First-principles data

With r²SCAN, we obtain for AlNa2K3Ge2S8 (P1, triclinic) a volume per atom of 26.0 Å³/atom.

Calculations on Cd2AsP (Pca2_1, orthorhombic) with HSE yield a calculated direct gap E_g^dir of 1.05 eV, a ρ of 6.03 g/cm3 and an energy relative to competing phases of 65 meV atom⁻¹.

With BSE on r2SCAN, we obtain for PHF4 (Cmcm, orthorhombic) a X-ray linear dichroism (XLD) at the phosphorus K edge of 1.58 Mb and a BSE depth of the lowest-energy P K-edge XAS peak below the CBM of 6.4 eV.

With Boltzmann equation in PET-MAD, on a structure that the potential relaxed and DFT didn't, we obtain for Cs3TlTe3 (Cmce) (temperature: 300) an off-diagonal share of the lattice thermal conductivity at room temperature in an MLIP-based BTE calculation of 32.17 %, a relative weight of the four-phonon channel in the scattering of phonons that carry heat, from MLIP-based Boltzmann transport at room temperature of 14.8 %, a phonon mean free path at 50% cumulative lattice thermal conductivity at room temperature (BTE, machine-learning potential) of 8.8 nm, a lattice contribution to the a-axis thermal conductivity at room temperature (MLFF + BTE) of 0.25 W/(m K), a MLIP-based phonon thermal conductivity in the b direction at room temperature from Boltzmann transport theory of 0.24 W/(m K) and a κ_ph ∥ c (300 K, BTE, ML potential) of 0.26 W/(m K).

With Meep, on r2SCAN, we obtain for Heusler Ru2TaAl (Fm-3m) a contrast for dense lines and spaces on the mask of 91.3 % and a mask ΔBF between two pitches of 9.5 nm.

Calculations on MnCo7 intermetallic (Fm-3m, cubic) with r²SCAN yield a ΔH_f of 0.00 eV/atom.

With vdW-DF3-opt2, we obtain for copper sulfide (CuS2) (Pnnm, orthorhombic) a calculated band gap E_g of 0.00 eV. Experimentally, CuS2 (Pa-3) has a band gap of 0 eV (a metal, no gap).

Calculations on VRu3C (Pm-3m) with r²SCAN yield a ΔH_f of 0.06 eV/atom.

With r2SCAN+rVV10, harmonic, we obtain for sodium calcium nitride (NaCa2N) (P-3m1, trigonal) a r2SCAN wavenumber of the lowest Γ-point optical phonon (negative when imaginary) of 37 1/cm, a r2SCAN frequency of the highest-lying Γ phonon before the LO-TO correction of 401 1/cm, an ω_min at cell-doubling q-points (r2SCAN, negative if imaginary) of 16 1/cm, a max. imag. phonon freq. (r2SCAN, listed as negative, 0 if none) of 0 1/cm, a highest r2SCAN phonon frequency of 475 1/cm and a ⟨ω_ph⟩ (r2SCAN) of 211 1/cm.

With r2SCAN+rVV10, we obtain for B4O3N2 (Cm, monoclinic) a volume per atom of 9.3 Å³/atom.

With G₀W₀@r2SCAN, with spin-orbit coupling where it matters, averaged at 300 K, over all directions, we obtain for ZrNbWO6(AsO4) (P42) (start: r²SCAN, carriers: holes) an avg. m_h* at the G0W0 level of 0.66 m_0.

With r2SCAN+D4, we obtain for Si6As8Se3 (P3m1, trigonal) a ΔH_f of -0.12 eV/atom.